Simulation summary

Experiment gives undoped CdGeAs2 (I-42d) a band gap of 0.53 eV. With HSE06 hybrid DFT, we obtain for In incorporated on the Cd sublattice in chalcopyrite cadmium germanium arsenide (site fraction 1/10) a theoretical widest gap near the Fermi level of 0.273 eV and a theoretical gap between filled and empty levels of 0.000 eV.

Calculations on Ga incorporated on the B sublattice (9-fold site) in orthorhombic MoV2B4 (Immm) (site fraction 1/20) with HSE12s yield a density of states within about 0.4 eV of the Fermi level of 0.323 states/eV per atom.

Calculations on the monoclinic TlNa2As(010) surface (P21/m) (9.1 Å thick layer) with optPBE-vdW (remark: doubtful: it includes the strain energy of another functional's geometry) yield a surface energy of 0.4 J/m².

With HSE06+D3, we obtain for a 2D form of orthorhombic diphosphorus trisulfide (P2S3) (Pmn21) (2L) an ionization potential of 6.7 eV.